[HSE06 hybrid DFT] RaThN2 (P63/mmc, no. 194): calculated largest energy gap near the Fermi level = 1.219 eV, calculated HOMO-LUMO energy gap ΔE_HL = 1.219 eV
[HSE06 hybrid DFT] ordered Sn0.25Ge0.25Si0.5O2 (P-4, no. 81): calculated largest energy gap near the Fermi level = 5.616 eV, calculated HOMO-LUMO energy gap ΔE_HL = 5.616 eV
[HSE06 hybrid DFT] Cd4MnS4Se (I-4, no. 82), P_S center, 8.33% P doping: calculated largest energy gap near the Fermi level = 0.889 eV, calculated HOMO-LUMO energy gap ΔE_HL = 0.640 eV, net spin magnetisation per cell = 14 μ_B, highest spin magnetic moment among all atomic sites = 4.461 μ_B
[HSE06 hybrid DFT] thortveitite-type In2Ge2O7 (C2/m), Cd substituting for Ge, 1 in 6: calculated largest energy gap near the Fermi level = 1.962 eV, calculated HOMO-LUMO energy gap ΔE_HL = 1.962 eV, net spin magnetisation per cell = 2 μ_B, highest spin magnetic moment among all atomic sites = 0.741 μ_B; vs experimental value: undoped In2Ge2O7 (C2/m): band gap 4.43 eV
[HISS] TlMnAlF6 (P312, no. 149): calculated largest energy gap near the Fermi level = 6.223 eV, calculated HOMO-LUMO energy gap ΔE_HL = 6.223 eV, highest spin magnetic moment among all atomic sites = 4.493 μ_B
[HSE06 hybrid DFT] 3R-CuAlO2: calculated largest energy gap near the Fermi level = 3.480 eV, calculated HOMO-LUMO energy gap ΔE_HL = 3.480 eV
[DFT (PBEsol)] B-Nb2O5 (C2/c, no. 15): calculated largest energy gap near the Fermi level = 2.599 eV, calculated HOMO-LUMO energy gap ΔE_HL = 2.599 eV; vs experimental value: Nb2O5 (phase not stated): band gap 3.4 eV (n-type)
[AM05] SrAl4O7 (C2/c), In substituting for Sr, 1 in 4: calculated largest energy gap near the Fermi level = 2.251 eV, calculated HOMO-LUMO energy gap ΔE_HL = 0.118 eV; vs experimental value: SrAl4O7 (C2/c): optical gap 5.11 eV (powder, doped with 15% Dy3+, combustion synthesis, UV absorption)
[HISS] GeAsSe, freestanding sheet: calculated largest energy gap near the Fermi level = 1.853 eV, calculated HOMO-LUMO energy gap ΔE_HL = 1.853 eV
[PBEsol+D3(BJ)] C2BiO3 (C2/m, no. 12), neutral V_C center, supercell size: 36 atoms: calculated largest energy gap near the Fermi level = 1.556 eV, calculated HOMO-LUMO energy gap ΔE_HL = 1.556 eV
[HISS] InCrS3, freestanding sheet: calculated largest energy gap near the Fermi level = 2.588 eV, calculated HOMO-LUMO energy gap ΔE_HL = 2.588 eV, highest spin magnetic moment among all atomic sites = 3.054 μ_B
[DFT (PBEsol)] CdZn2S3 (R3m, no. 160), neutral S_i center, supercell size: 24 atoms: calculated largest energy gap near the Fermi level = 1.113 eV, calculated HOMO-LUMO energy gap ΔE_HL = 1.113 eV
[HSE06 hybrid DFT] Sr2CoZnO2Se2 (Cm, no. 8), F_O center (next to 1 Zn), site fraction 1/8: calculated largest energy gap near the Fermi level = 2.208 eV, calculated HOMO-LUMO energy gap ΔE_HL = 0.000 eV
[r2SCAN+D4] Li5CuO4 (C2/m, no. 12), Cd_Cu center, site fraction 1/7: calculated largest energy gap near the Fermi level = 0.656 eV, calculated HOMO-LUMO energy gap ΔE_HL = 0.656 eV
[GAM] chalcopyrite CdSnP2: calculated largest energy gap near the Fermi level = 0.747 eV, calculated HOMO-LUMO energy gap ΔE_HL = 0.747 eV; vs experimental value: band gap 1.17 eV (chalcopyrite, 298 K, direct)
[r2SCAN meta-GGA] GaAl2Sb3 (Cc, no. 9), Te_Sb center (site 1 of 3), 16.7% Te doping: calculated largest energy gap near the Fermi level = 1.002 eV, calculated HOMO-LUMO energy gap ΔE_HL = 0.000 eV
[r2SCAN meta-GGA] AlB4N4As (I-4m2, no. 119): calculated largest energy gap near the Fermi level = 0.497 eV, calculated HOMO-LUMO energy gap ΔE_HL = 0.497 eV
[SG4] Ga2Te5 (I4/m), Sc substituting for Ga, 1 in 8: calculated largest energy gap near the Fermi level = 0.996 eV, calculated HOMO-LUMO energy gap ΔE_HL = 0.996 eV; vs experimental value: Ga2Te5 (I4/m): smallest direct gap 1.36 eV (film, optical absorption corrected for scattering)
[r2SCAN meta-GGA] Sr2HfPtO6 (C2/m), neutral Pt interstitial, 30-atom cell: calculated largest energy gap near the Fermi level = 1.131 eV, calculated HOMO-LUMO energy gap ΔE_HL = 1.131 eV
[HSE06 hybrid DFT] ferroelectric LiNbO3: calculated largest energy gap near the Fermi level = 5.042 eV, calculated HOMO-LUMO energy gap ΔE_HL = 5.042 eV; vs experimental value: optical gap 3.68 eV (direct, stoichiometric composition)
[r2SCAN+rVV10] SiO2 (C2/m): calculated largest energy gap near the Fermi level = 6.188 eV, calculated HOMO-LUMO energy gap ΔE_HL = 6.188 eV; vs experimental value: SiO2 (α-quartz, P3121): band gap 8.9 eV
[HSE06 hybrid DFT] Cd5Zn2Se3Te4 (R3m, no. 160), I_Se center (site 2 of 3), site fraction 1/9 (remark: doubtful): calculated largest energy gap near the Fermi level = 0.824 eV
[HSE06 hybrid DFT] Ra2ZrSnO6 (Fm-3m, no. 225), K_Ra center, site fraction 1/8: calculated largest energy gap near the Fermi level = 4.844 eV, highest spin magnetic moment among all atomic sites = 0.043 μ_B
[HSE06 hybrid DFT] ScAgCr2O8 (I-4m2, no. 119), Nb_Cr center (site 2 of 2), site fraction 1/6: calculated largest energy gap near the Fermi level = 0.826 eV, calculated HOMO-LUMO energy gap ΔE_HL = 0.032 eV, net spin magnetisation per cell = 1 μ_B, highest spin magnetic moment among all atomic sites = 0.317 μ_B